## paramelaconite (Cu4O3)
SOGGA results
density of states within about 0.4 eV of the Fermi level: 0.452 states/eV per atom
spin polarisation near the Fermi level: 4.35 %
largest spin moment on one atom: 0.251 μB
experimental value: ordered moment 0.46 μB (for Cu, on Cu²⁺, the only magnetic site, by neutron diffraction, on a natural single crystal)

## zirconium gallium carbide (Zr2GaC) (R3m, #160)
AM05 results
density of states within about 0.4 eV of the Fermi level: 0.455 states/eV per atom

## Pd7Cu4In intermetallic (P-1, #2), neutral V_Pd defect (site 3 of 4), 24-atom supercell, elemental reference states
r2SCAN meta-GGA results
formation energy: 1.23 eV

## AgLaAsF, (100) slab, with a thickness of about 8 Å, orientation given in the ordered crystal's own axes
DFT (PBEsol) results
lattice constant a: 4.090 Å
lattice constant b: 8.838 Å
mean distance to the nearest neighbour: 2.497 Å
height between the outermost atoms: 7.749 Å

## Cd6TeSe5 (P1, #1)
HSE06 hybrid DFT results
remark: doubtful: it includes the strain energy of another functional's geometry
energy of mixing from CdTe and CdSe in the P3121 structure: 8.934 meV/atom

## AgCo4MnTe2Se6 (R3m)
r2SCAN meta-GGA results
density: 6.708 g/cm³
mean distance to the nearest neighbour: 2.429 Å
lattice constant a: 7.420 Å
lattice constant c: 17.56 Å
mean distance from Se to its 4 nearest neighbours: 2.434 Å
mean distance from Te to its 4 nearest neighbours: 2.576 Å

## Y3ScAl4 intermetallic (P4/mmm, #123)
DFT (PBEsol) results
remark: without LO-TO splitting
highest zone-center phonon frequency: 268 cm-1

## SrAsP2 (P-1, #2)
r2SCAN+D3(BJ) results
remark: doubtful: it includes the strain energy of another functional's geometry
formation energy: -0.76 eV/atom